Simulation summary

At the G0W0 from r²SCAN, plus r²SCAN's shift by spin-orbit coupling level, BiTeCl (P63mc, no. 186) (on the r2SCAN+rVV10 structure) shows a calculated smallest direct band-gap energy Eg,dir of 1.22 eV. Experimentally, it has a band gap of 0.7 eV (polar hexagonal layered, optical spectroscopy).
According to MS2, monoclinic Ga2S3 has a heat of formation of -0.72 eV/atom. When it is measured, the formation enthalpy is -516.3 kJ/mol, or -1.07 eV/atom (298 K).
At the revPBE+D3 level, alpha-Al2O3 (R-3c) shows an isotropic shear modulus of 155 GPa, a polycrystalline elastic modulus E of 381 GPa, an aggregate Poisson's ratio of 0.233, a C11 of 464 GPa, a C12 of 151 GPa and a C13 of 112 GPa. Experiment gives it a shear modulus of 163.2 GPa (corundum, 298 K, isotropic average), a Young's modulus of 370 GPa (sapphire, single crystal), a Poisson's ratio of 0.23, a C11 of 496 GPa (α, single crystal), a C12 of 160 GPa (sapphire (corundum), 298 K) and a C13 of 115 GPa (sapphire (corundum), 298 K).
At the PET-OMat (a learned potential that was trained on PBE), at its own relaxed structure and not DFT's level, baryte (BaSO4) shows an average volume per atom of 15.2 A^3/atom. When it is measured, the volume is 14.44 Å³/atom (diffraction).
According to rVV10, Cs2Ag2TiS4 (P42/mcm, no. 132) has a heat of formation of -1.08 eV/atom.
At the rVV10 level, CuAl2-type FeGe2 shows an average volume per atom of 14.8 A^3/atom.
According to r²SCAN+D3, millerite (NiS) (remark: D3 may have made this false; in its own antiferromagnetic order) has a magnetization M of 0.00 Bohr magnetons per atom.
At the B3LYP level, chalcopyrite CuGaS2 (I-42d) shows a high-frequency dielectric constant of 6.46. In experiments on it, the electronic permittivity is 6.15 (chalcopyrite).